Simulation summary

r²SCAN predicts that Zn2CdSe3 (Cmc21, #36) has a mean distance from Zn to its 4 nearest neighbours of 2.457 Å.
GGA-PBEsol gives CdCo3O4 (R-3m, #166) (remark: not the ground state) a bulk modulus of 175 GPa.
GGA-PBEsol gives YPt2Al3 (P6/mmm, #191) a phonon-limited resistivity at 300 K of 24.1 μΩ cm.
r2SCAN+SOC predicts that ordered RuCuZn1.5Cd0.5 (Fmmm, #69) (-1% (001) biaxial strain) has a density of states within about 0.2 eV of the Fermi level of 0.367 states/eV per atom, an energy relative to the unstrained cell of 2.347 meV/atom and a mean in-plane stress, positive in tension of -2.910 GPa.
r2SCAN+D3(BJ)-ATM predicts that LiInS2 (Pmn21) has a volume of 22.6 Å³/atom. In the lab, LiInS2 (Pna21) shows a volume of 22.43 Å³/atom (diffraction).
r²SCAN predicts that PbB2ZrSO5 (P1, #1) has a volume of 14.0 Å³/atom.
HISS predicts that MnGaSi (I4/mmm, #139) (+1% (001) biaxial strain) has a computed band gap of 0.00 eV.
GGA-PBEsol predicts that SnZnSe2 (Cm) has a hole mass (harmonic mean over directions) of 0.513 m_e.